First-principles data

HSE06 with spin-orbit coupling gives CuAu-I-type GaSb$_{0.5}$As$_{0.5}$ a theoretical E$_{gap}$ of 0.46 eV. Measurements on GaSb0.5As0.5 (alloy, F-43m) find a band gap of 0.81 eV.
an optimally tuned hybrid gives calcite CaCO$_3$ a theoretical E$_{gap}$ of 9.29 eV.
HSE06 hybrid DFT predicts that Ba$_3$(BO$_3$)As (space group P6$_3$/mmc) has a theoretical E$_{gap}$ of 2.30 eV.
r2SCAN meta-GGA predicts that SrGe$_2$O$_5$ (space group C2/c) has a theoretical E$_{gap}$ of 3.71 eV.
HSE06 hybrid DFT gives ordered InSe$_{0.75}$S$_{0.25}$ (space group R3m) a theoretical E$_{gap}$ of 1.26 eV.
r2SCAN meta-GGA gives Y3Co2B2N3 (space group I4/mmm) a theoretical E$_{gap}$ of 0.00 eV.
HSE06 hybrid DFT gives ordered ZnSnSb$_{1.5}$P$_{0.5}$ (space group C2) a theoretical E$_{gap}$ of 0.64 eV.
HSE06 hybrid DFT predicts that CuGeSiP$_3$ (space group Cm) has a theoretical E$_{gap}$ of 0.38 eV.
r2SCAN+rVV10 predicts that AgCuZnSnTe$_4$ (space group I$\bar{4}$) has a theoretical E$_{gap}$ of 0.15 eV.
GW (G0W0@r2SCAN) gives Al$_4$CO$_4$ (space group Cmc2$_1$) a theoretical E$_{gap}$ of 6.25 eV.
HSE06 hybrid DFT predicts that NaCd$_2$InTe$_4$ (space group I$\bar{4}$2m) has a theoretical E$_{gap}$ of 1.76 eV.
r2SCAN meta-GGA gives In$_{14}$GaSn (space group P4/mmm) a theoretical E$_{gap}$ of 0.00 eV.
HSE06 hybrid DFT predicts that Pt$_2$AlO$_6$ (space group P4$_2$/mnm) has a theoretical E$_{gap}$ of 0.00 eV.
r2SCAN meta-GGA predicts that PbSb2O6-type SrSb$_2$O$_6$ has a theoretical E$_{gap}$ of 3.73 eV. In the lab, SrSb2O6 (P-31m) shows a band gap of 5.0 eV (powder, optical).
an optimally tuned hybrid with spin-orbit coupling predicts that SrZn$_2$O$_3$ (space group Pmn2$_1$) has a theoretical E$_{gap}$ of 4.06 eV.
HSE06 hybrid DFT predicts that Bi$_3$FeMo$_2$O$_{12}$ (space group C2/c) has a theoretical E$_{gap}$ of 3.60 eV.
evGW0 gives Pb(BF$_4$)Cl (space group Pmn2$_1$) a theoretical E$_{gap}$ of 7.20 eV.
HSE06 hybrid DFT gives Rb2Li2SiO4 (space group P-1) a theoretical E$_{gap}$ of 5.73 eV.
HSE06 hybrid DFT predicts that Ca$_3$NbO$_6$ (space group Cmc2$_1$) has a theoretical E$_{gap}$ of 2.27 eV.
HSE06 hybrid DFT gives TlBi$_{25}$O$_{39}$ (space group P1) a theoretical E$_{gap}$ of 3.26 eV.
HSEsol gives chalcopyrite AgGaSe$_2$ a theoretical E$_{gap}$ of 1.35 eV. When AgGaSe2 (I-42d) is measured, the band gap is 1.83 eV (chalcopyrite, 300 K).
HSE06 hybrid DFT predicts that Sm6Ge3Se14 (space group P3) (remark: 4f levels left out) has a theoretical E$_{gap}$ of 1.71 eV.
HSE06 hybrid DFT gives Zn$_2$SiTe$_4$ (space group I$\bar{4}$2m) a theoretical E$_{gap}$ of 1.96 eV.
HSE06 hybrid DFT predicts that SrAg2SnSe4 (space group I222) has a theoretical E$_{gap}$ of 0.61 eV.